Calculated properties

1. monoclinic Pb2Zn2Se3Te (space group #6): PET-OMAD-S (machine-learned potential) lowest zone-center optical phonon frequency (negative if imaginary) 30.51 1/cm
2. tetragonal Ca2ZnN2 (space group #139): HSE06@PBE calculated band-gap energy 1.82 eV; vs observed: optical gap 1.6 eV (roughly, an indirect gap, at 300 K, by diffuse reflectance, on a polycrystal)
3. trigonal In3ScN4 (space group #156): PBEsol0 calculated minimum direct band gap 2.152 eV
4. rhombohedral Cs2TeBr3I3 (space group #160): DFT (PBEsol) (remark: doubtful) average electron effective mass 0.33 mₑ
5. CoPd2NiGe4 (space group Pm): DFT-LDA lowest zone-center optical phonon frequency (negative if imaginary) 89.61 1/cm
6. HfNb (space group R-3m): DFT (PBE) ρ_calc 11.05 g/cc, ⟨dNN⟩ 3.056 angstrom, unit-cell parameter a 3.078 angstrom, lattice parameter c 14.92 angstrom, average Hf-site bond length (12 nearest neighbors) 3.067 angstrom
7. trigonal Cd3SeTe2 (space group #156): PBE+D3(BJ) E_form -0.40 eV/atom
8. tetragonal HfZr3S8 (space group #121): GFN1-xTB (tight binding) V/N 21.0 Å³ per atom
9. tetragonal Ge3Si (space group #115): r2SCAN meta-GGA E_form 0.01 eV/atom
10. CdI2-type iron(II) iodide, +3% (0001) biaxial strain: rev-vdW-DF2 strain perpendicular to the (0001) plane -1.945 %
11. trigonal W4Se5Te3 (space group #156), -2.25% [1-100] uniaxial strain: PET-OMat-S+D3(BJ) (machine-learned potential) V/N 21.3 Å³ per atom
12. hexagonal LuAgSn (space group #189): r2SCAN meta-GGA DOS within ~0.2 eV of EF 0.130 states/eV per atom
13. trigonal MgFeTe2 (space group #156): PET-OMat-S (machine-learned potential) lowest zone-center optical phonon frequency (negative if imaginary) 14.94 1/cm
14. orthorhombic Ru11Rh (space group #38), +1.2% (010) biaxial strain: GFN1-xTB (tight binding) strain energy Es 5.643 meV/atom, mean in-plane normal stress in the tension-positive convention 5.122 GPa
15. In5ScN6 (space group P31m), on the lattice of In5AlN6: r2SCAN meta-GGA mh* (harmonic average over directions) 0.438 mₑ, polycrystalline shear modulus in the Voigt-Reuss-Hill approximation 49.09 GPa, Hill Young's modulus EH 134.9 GPa, elastic stiffness c11 251.6 GPa, elastic stiffness c12 155.1 GPa
16. TiZn2 (space group P63/mmc), on the lattice of MgZn2: DFT (PBEsol) calculated band-gap energy 0.00 eV
17. hexagonal CaPt2Al9 (space group #191), +2% (0001) biaxial strain: LAK DOS within ~0.4 eV of EF 0.340 states/eV per atom
18. HfZrTi2O8 (space group C222), +1% uniaxial strain along [010]: DFT (PBEsol) unit-cell parameter a 5.474 angstrom, cell parameter along the b axis 10.19 angstrom, lattice parameter c 5.474 angstrom, ρ_calc 5.369 g/cc, ⟨dNN⟩ 1.981 angstrom, distance from oxygen to the closest atom in its first coordination shell 1.973 angstrom
19. SrZrPd4Ga4 (space group P4mm), -3% biaxial strain in the (001) plane: DFT (PBE) strain perpendicular to the (001) plane 4.142 %
20. CuAl5 (space group P-3m1): DFT-LDA DOS within ~0.4 eV of EF 0.356 states/eV per atom
21. SrTiO3 (space group P4mm): DFT (PBE) V/N 12.4 Å³ per atom; vs observed: SrTiO3 (Pm-3m): volume 11.85 Å³/atom (diffraction)
22. MgCdZn2Te4 (space group P-4m2): r2SCAN meta-GGA mh* (harmonic average over directions) 0.281 mₑ
23. orthorhombic Sn3ZnO4 (space group #38): PBE+D3(BJ) E_form -1.27 eV/atom
24. tetragonal MgZn5O6 (space group #115), ε = +1.5% along [100], all other strain components zero: DFT (PBE) calculated band-gap energy 0.98 eV